HfSiC$_2$ in P3m1, trigonal
functional: PET-OMat-S (machine-learned potential)
formation energy: -0.08 eV per atom

zinc-blende AlP in F-43m, at 2 GPa
functional: rSCAN
mean electron effective mass: 0.32 electron masses

alpha-MoB2 in P6/mmm, at 12 GPa
functional: DFT-PBE
density of states within about 0.2 eV of the Fermi level: 0.478 states/eV per atom
mean Fermi velocity: 6.623 10⁵ m/s

PtCu3 in Pm-3m, +1.2% uniaxial strain along [001]
functional: DFT-PBEsol
density of states within about 0.2 eV of the Fermi level: 0.459 states/eV per atom
mean Fermi velocity: 5.060 10⁵ m/s
Drude plasma energy (mean over directions): 6.609 eV
Drude plasma energy (in the basal plane): 6.644 eV
Drude plasma energy (along c): 6.537 eV
resistivity times mean free path, ρλ (mean over directions): 8.560 10⁻¹⁶ Ω m²

hexagonal close-packed yttrium
functional: PET-OMAD-S (machine-learned potential)
bulk modulus: 36 GPa
experimental value: bulk modulus 41.2 GPa (hexagonal)

ordered Sc$_{0.5}$Al$_{0.5}$N in R$\bar{3}$m, rhombohedral, +0.8% biaxial strain in the (0001) plane
functional: PET-OMAD-S+D3(BJ) (machine-learned potential)
mean lattice thermal conductivity at 300 K: 25.71 W/(m K)
lattice thermal conductivity across the c axis at 300 K: 25.92 W/(m K)
lattice thermal conductivity along the c axis at 300 K: 25.28 W/(m K)
mean lattice thermal conductivity at 300 K with a single isotope of each element: 25.71 W/(m K)

AlB2-type niobium diboride, at 2 GPa
functional: DFT (r2SCAN)
volume: 9.2 Å³ per atom

alpha-aluminum hydride, -1% biaxial strain in the (10-10) plane
functional: DFT-PBEsol
bulk modulus: 43 GPa
experimental value: AlH3 (R-3c): bulk modulus 45.3 GPa (powder, synchrotron X-ray diffraction in a diamond anvil cell to about 50 GPa)

hexagonal close-packed lutetium
functional: DFT-PBE
volume: 29.1 Å³ per atom
experimental value: volume 29.50 Å³/atom (diffraction)

ordered Cs$_{0.25}$K$_{0.75}$I in Pm$\bar{3}$m, cubic
functional: PET-OMAD-S (machine-learned potential)
shear modulus (Hill average): 4.95 GPa
Young's modulus (Hill average): 13.04 GPa
highest zone-centre vibration of the computed cell: 95.34 cm⁻¹
energy of mixing from KI and CsI in the Fm-3m structure: 21.30 meV/atom
Poisson's ratio (Hill average): 0.317
longitudinal speed of sound in a polycrystal: 2.350 km/s

wurtzite gallium nitride
functional: DFT-PBEsol
lowest optical phonon at the zone centre (negative if imaginary): 136.1 cm⁻¹
mean lattice thermal conductivity at 300 K: 227.9 W/(m K)
lattice thermal conductivity across the c axis at 300 K: 227.0 W/(m K)
mean lattice thermal conductivity at 300 K with a single isotope of each element: 308.9 W/(m K)
experimental value: thermal conductivity 210 W/(m K) (300 K), thermal conductivity 2 W/(cm K), or 200 W/(m K) (single crystal, 1e+18 carriers per cm³, in the basal plane, 298 K, n-type, laser flash)

δ-HAlO$_2$ in Pmn2$_1$, orthorhombic, +1.5% biaxial strain in the (001) plane
functional: GW (G₀W₀@PBE)
theoretical smallest direct gap: 8.484 eV

α-thallium
functional: MS2
density of states within about 0.2 eV of the Fermi level: 0.424 states/eV per atom
mean Fermi velocity: 11.30 10⁵ m/s

IrRh$_3$Al$_4$ in Im$\bar{3}$m, cubic
functional: DFT-PBE
formation energy: -1.03 eV per atom

zinc-blende InAs in F-43m, at 4.5 GPa
functional: DFT-PBE
shear modulus (Hill average): 25.41 GPa
Young's modulus (Hill average): 67.91 GPa
elastic constant C11: 90.18 GPa
elastic constant C12: 58.49 GPa
elastic constant C44: 34.88 GPa
Poisson's ratio (Hill average): 0.336
experimental value: InAs (F-43m) at ambient pressure: shear modulus 28 GPa, Young's modulus 76 GPa (polycrystal), C44 39.59 GPa (single crystal, 293 K), Poisson's ratio 0.3; InAs (cubic, F-43m) at ambient pressure: C11 83.4 GPa (single crystal, 298 K); InAs (zinc blende, F-43m) at ambient pressure: C12 45.26 GPa (300 K)

NiRuAl in P3m1, trigonal
functional: DFT-PBEsol
lowest optical phonon at the zone centre (negative if imaginary): 121.1 cm⁻¹